| compound | space group | system | functional | remark | result | measured |
|---|---|---|---|---|---|---|
| B1 silver monochloride(001) surface | - | d_slab = 11.2 Å | PBE | - | slab thickness between the outermost nuclei 8.552 Å | - |
| In2CTe | R3m | neutral In-on-Te antisite defect, 28-atom supercell, -1% in-plane biaxial strain, (0001)-oriented in the ordered crystal's frame, pure-element reservoirs | PBE+D3(BJ) | doubtful: it includes the strain energy of another functional's geometry | defect formation enthalpy ΔHf 1.30 eV | - |
| rock-salt calcium monoselenide(110) surface | - | d_slab = 10.5 Å | PBE | - | conduction band minimum below the vacuum level 2.58 eV | CaSe (Fm-3m): electron affinity 2.32 eV (temperature dependence of conductivity and thermionic emission) |
| SnPbGe2Si2 | Cm | - | LDA | - | average volume per atom 25.9 A^3/atom | - |